With HSE, we obtain for BaBi2HfO6 in R3 (using the SrBi2HfO6 cell parameters) a calculated band gap of 4.05 eV.
With HSE06+BSE, we obtain for SrNb2Se6 in P-31m a median photon energy of the optical transitions of 2.003 eV.
With GGA-PBEsol, we obtain for VCr2CoRh4 in I4/mmm (at 1.5 GPa) (remark: doubtful) a lattice parameter along the a axis of 5.270 angstrom, a unit-cell parameter c of 7.185 angstrom, a density ρ of 10.41 g/cc, an avg. NN distance rNN of 2.588 angstrom, a minimum first-shell coordination distance d_min of Rh of 2.588 angstrom and a maximum first-shell Rh–neighbour separation r_max of 2.635 angstrom.
Calculations on BaNaBiS3 in P21/m with GGA-PBEsol yield a calculated smallest direct gap of 1.130 eV.
With GGA-PBEsol, we obtain for AlCu6 in C2/m (using the CoCu6 cell parameters) a density of electronic states g(E) within roughly 0.2 eV on either side of the Fermi level of 0.290 states/eV per atom.
With r²SCAN, we obtain for Hf6ZrTiP2 in P4/mmm a magnetization M of 0.19 μB per atom.
Calculations on TlVF8 in Amm2 with GGA-PBEsol yield a calculated band gap of 1.55 eV.
With RPA@PBEsol, we obtain for Fe2In in P-3m1 (remark: doubtful: it includes the strain energy of another functional's geometry) a formation energy per atom of 0.10 eV atom⁻¹.
With r²SCAN, we obtain for Pd6AgAl2 in Fmmm a density of electronic states g(E) within roughly 0.2 eV on either side of the Fermi level of 0.328 states/eV per atom.
Calculations on La4PdO7 in C2/m (uniaxially strained by -4.5% along [100]) with r²SCAN yield a maximum first-shell O–neighbour separation r_max of 2.461 angstrom and a mean transverse strain ε_trans of 2.006 %.
Calculations on CaAuCd3 in I4mm with WC yield a calculated band gap of 0.00 eV.
Calculations on WRe4Al in F-43m with vdW-DF-cx yield a cell volume per atom of 15.7 A^3/atom.
Calculations on V11Fe in Immm with PET-OMat-S (machine-learned potential) yield a bulk modulus B of 179 GPa.
Calculations on SrIr3Al2 in P6/mmm with SCAN+rVV10 (remark: doubtful) yield a density of electronic states g(E) within roughly 0.2 eV on either side of the Fermi level of 0.518 states/eV per atom.
Calculations on Zr2PtPdGa2 in P-6m2 with SevenNet-l3i5 (machine-learned potential) yield a formation energy per atom of -0.84 eV atom⁻¹.
Calculations on K2LiAg3V2O8 in P-4 (+2% biaxial strain parallel to (001)) with GGA-PBEsol yield a calculated band gap of 1.46 eV.
Calculations on Ni2Ge in P4/nmm (-1% biaxial strain parallel to (001)) with r²SCAN (remark: doubtful: the average over energy may be far from the value at the Fermi level itself, and can even change the other way) yield a density of electronic states g(E) within roughly 0.2 eV on either side of the Fermi level of 0.255 states/eV per atom.
Calculations on Cr2ZrTi2CO4 in Imm2 with r²SCAN (remark: doubtful) yield a density ρ of 5.896 g/cc, an avg. NN distance rNN of 2.128 angstrom, a lattice parameter along the a axis of 2.983 angstrom, a cell parameter along the b axis of 4.310 angstrom, a unit-cell parameter c of 16.08 angstrom and a ⟨d⟩ from the O site to its 6 NNs of 2.209 angstrom.
Calculations on HfGaS2 in R-3m with MACE-MPA-0 (machine-learned potential) yield a formation energy per atom of -1.02 eV atom⁻¹.
Calculations on Zn3Se2Te in P3m1 with MS2 (remark: doubtful: it includes the strain energy of another functional's geometry) yield a formation energy per atom of -0.55 eV atom⁻¹.
With DD-RSH-CAM, we obtain for C6H9N3S2 in P2_1 (at 1 GPa) a calculated smallest direct gap of 4.050 eV.
With HSE, we obtain for Sc4RuFe in I422 (at 4 GPa) a bulk modulus B of 111 GPa.
With GGA-PBEsol, we obtain for YTaN2O in Pmc21 a cell volume per atom of 12.8 A^3/atom.
With LDA, we obtain for Mg5BeSSe5 in R3 a me* of 0.19 m_0.
With GGA-PBEsol, we obtain for LiCd2AlSe4 in I-4 a calculated band gap of 1.64 eV.
With GGA-PBEsol, we obtain for Rb3ReO4 in Imm2 (uniaxially strained by +2.4% along [001]) (remark: doubtful) a minimum first-shell coordination distance d_min of Re of 1.797 angstrom and a maximum first-shell Re–neighbour separation r_max of 1.819 angstrom.
With HSE, we obtain for CdZrSi2O7 in C2 (uniaxially strained by -3% along [100]) a calculated smallest direct gap of 5.678 eV, a direction-averaged hole mass mh (harmonic mean) of 2.563 m_0, an elastic strain energy of 6.963 meV per atom and a uniaxial stress (tension positive) of -5.839 GPa.
Calculations on LiZn2AlSe4 in I-4 with HSE yield a cell volume per atom of 23.0 A^3/atom.
With GGA-PBEsol, we obtain for alpha-Sr2VO4 in I4/mmm a cell volume per atom of 12.9 A^3/atom. Experiment gives it a volume of 13.22 Å³/atom (diffraction).
With AM05, we obtain for Ta3Ru in Pm-3n a cell volume per atom of 16.6 A^3/atom.
With GGA-PBEsol, we obtain for TaNi3 in Pmmn (-2% uniaxial strain along [100]) a cell volume per atom of 11.8 A^3/atom. Experimentally, unstrained TaNi3 (Pmmn) has a volume of 12.22 Å³/atom (diffraction).
With rev-vdW-DF2, we obtain for In2Se5 in Cc (uniaxially strained by -3% along [100]) a direction-averaged hole mass mh (harmonic mean) of 0.964 m_0, an elastic strain energy of 3.782 meV per atom and a uniaxial stress (tension positive) of -1.471 GPa.